## InN
vdW-DF3-opt2 results
second-order elastic constant C<sub>33</sub>: 214 GPa
second-order elastic constant C<sub>44</sub>: 46.4 GPa
second-order elastic constant C<sub>66</sub>: 52.9 GPa
experiment: InN (P63mc): C33 = 265 GPa (film, grazing-incidence inelastic x-ray scattering), C44 = 55 GPa (film, grazing-incidence inelastic x-ray scattering), C66 = 58 GPa (film, grazing-incidence inelastic x-ray scattering)

## orthorhombic CaZn<sub>2</sub> in Imma, #74
vdW-DF2 results
rigidity modulus μ of the isotropic aggregate: 15.1 GPa
E<sub>iso</sub>: 39.6 GPa
ν (polycrystalline): 0.310
second-order elastic constant C<sub>11</sub>: 62.9 GPa
second-order elastic constant C<sub>12</sub>: 33.4 GPa
second-order elastic constant C<sub>13</sub>: 24.0 GPa

## tetragonal CeB<sub>4</sub> in P4/mbm, #127
r2SCAN0 results
Ce spin moment: 0.94 Bohr magnetons

## Mn5Si3O12 in Ia-3d
HSEsol results
rigidity modulus μ of the isotropic aggregate: 63.7 GPa
E<sub>iso</sub>: 169 GPa
ν (polycrystalline): 0.325